Calculated properties

compound & space group & case & lab value & theory & remark & result \\
\hline
SrCoGa & P4/nmm, No. 129 & - & - & MACE-MPA-0 (machine-learned potential) & - & lowest zone-centre optic mode frequency (negative when imaginary) 72.58 cm^-1 \\
CdI2-type vanadium diiodide & - & -3% [1$\bar{1}$00] uniaxial strain & - & HSE06+D3 & - & lowest zone-centre optic mode frequency (negative when imaginary) 87.47 cm^-1 \\
BeZnS$_2$ & Pmn2$_1$, No. 31 & - & - & SevenNet-l3i5 (machine-learned potential) & - & lowest zone-centre optic mode frequency (negative when imaginary) 85.02 cm^-1 \\
Ti$_3$SO$_5$ & P31m, No. 157 & - & - & HSE06+D3 & doubtful: two programs disagree under rVV10 & lowest zone-centre optic mode frequency (negative when imaginary) 27.98 cm^-1 \\
NiPt5Fe2 & I4/mmm & - & - & EAM (force field) & - & lowest zone-centre optic mode frequency (negative when imaginary) 60.19 cm^-1 \\
Pb$_3$Sn$_3$S$_2$Se$_4$ & P$\bar{3}$m1, No. 164 & +0.75% [1$\bar{1}$00] uniaxial strain & - & PBEsol & - & lowest zone-centre optic mode frequency (negative when imaginary) 31.06 cm^-1 \\
ordered Cd$_{0.5}$Hg$_{0.5}$Se$_{0.25}$S$_{0.5}$Te$_{0.25}$ & Pm, No. 6 & +2% [010] uniaxial strain & - & Stillinger-Weber (force field) & - & lowest zone-centre optic mode frequency (negative when imaginary) 51.95 cm^-1 \\
M-yttrium tantalate & C2/c, No. 15 & - & - & r²SCAN & - & lowest zone-centre optic mode frequency (negative when imaginary) 114.7 cm^-1 \\
In$_2$GaAsBi$_2$ & I$\bar{4}$m2, No. 119 & - & - & r²SCAN & doubtful & lowest zone-centre optic mode frequency (negative when imaginary) 30.83 cm^-1 \\
delafossite silver indium oxide & - & -3% strain along [11$\bar{2}$0], no Poisson relaxation & - & r²SCAN & - & lowest zone-centre optic mode frequency (negative when imaginary) 77.88 cm^-1 \\
Zn5Se4Te & R3m & - & - & PET-OMAD-S (machine-learned potential) & - & lowest zone-centre optic mode frequency (negative when imaginary) 32.68 cm^-1; lattice thermal conductivity (κ$_{xx}$ + κ$_{yy}$ + κ$_{zz}$)/3 at 300 K 10.97 W/(m·K); κ$_{ph}$(300 K) perpendicular to the c axis 12.12 W/(m·K); average lattice thermal conductivity of the isotopically pure crystal at 300 K 11.42 W/(m·K) \\
EuIr2Ge2 & I4/mmm & - & - & PBEsol & - & lowest zone-centre optic mode frequency (negative when imaginary) 99.96 cm^-1 \\
Ge2Sc2Se5 & R3m & - & - & rVV10 & - & lowest zone-centre optic mode frequency (negative when imaginary) 25.71 cm^-1 \\
VPt & P4/mmm, No. 123 & +3% equibiaxial strain in (100) & - & LDA & - & lowest zone-centre optic mode frequency (negative when imaginary) 146.7 cm^-1 \\
delta′-NbN & P63/mmc & +1.6% uniaxial strain along [0001], other dimensions held & - & HSE06 & - & lowest zone-centre optic mode frequency (negative when imaginary) 176.6 cm^-1 \\
xenotime-type lutetium phosphate & - & -1.5% [001] uniaxial strain & unstrained LuPO4 (I41/amd): thermal conductivity = 11.97 W/(m K) (polycrystal, 98% dense, 293 K, from thermal diffusivity and specific heat) & r²SCAN & - & lowest zone-centre optic mode frequency (negative when imaginary) 115.8 cm^-1; lattice thermal conductivity (κ$_{xx}$ + κ$_{yy}$ + κ$_{zz}$)/3 at 300 K 16.25 W/(m·K); κ$_{ph}$(300 K) perpendicular to the c axis 14.58 W/(m·K); c-axis component of the lattice thermal conductivity tensor at 300 K 19.60 W/(m·K); average lattice thermal conductivity of the isotopically pure crystal at 300 K 16.27 W/(m·K) \\